Q: What does PBEsol give for NbAu$_{3}$Se$_{2}$Te$_{2}$ (space group Cmm2) (same cell size and shape as Ag$_{3}$NbSe$_{2}$Te$_{2}$) (remark: without LO-TO splitting)?
A: The top optical phonon is 273 cm⁻¹.

Q: What does PBEsol give for TiP-type zirconium monoarsenide (pressurized to 10 GPa)?
A: The density of states within about 0.2 eV of the Fermi level is 0.268 states/eV per atom.

Q: What does r2SCAN give for TaNbW10 (space group P-1)?
A: The density of states within about 0.4 eV of the Fermi level is 0.365 states/eV per atom, the highest zone-centre vibration of the computed cell is 255.9 cm⁻¹ and the energy of mixing from TaW5 and NbW5 in the C2/m structure is 0.056 meV/atom.

Task: estimate the PBEsol result for hexagonal delafossite CuScO$_{2}$ (uniaxial [1-100] strain of -1%).
Answer: lowest optical phonon at the zone centre (negative if imaginary) 50.48 cm⁻¹, mean electronic relative permittivity 6.120 and long-wavelength refractive index (mean over directions) 2.474

Task: estimate the SevenNet-l3i5 (machine-learned potential) result for Cu$_{3}$La$_{2}$Si (space group Pmm2).
Answer: shear modulus (Hill average) 19.67 GPa, Young's modulus (Hill average) 54.19 GPa, Poisson's ratio (Hill average) 0.378, longitudinal speed of sound in a polycrystal 3.925 km/s, transverse speed of sound in a polycrystal 1.740 km/s and elastic Debye temperature 211.4 K

Task: estimate the AM05 result for AuNi$_{2}$Pt$_{3}$ (space group P4/mmm).
Answer: density of states within about 0.2 eV of the Fermi level 1.306 states/eV per atom, spin polarisation near the Fermi level -39.23 % and largest spin moment on one atom 0.689 μB

Q: What does r²SCAN0 give for MnTl$_{2}$Cl$_{5}$Br (space group I4mm) (same cell size and shape as Cs$_{2}$MnCl$_{5}$Br)?
A: The theoretical band gap is 2.46 eV.

Q: What does PBEsol give for inverse Heusler CoFe$_{2}$Si?
A: The net moment is 1.22 μB per atom.
In the lab, it shows a saturation moment per atom of 1.22 μB (polycrystal, 5 K, SQUID magnetometry at 5 T).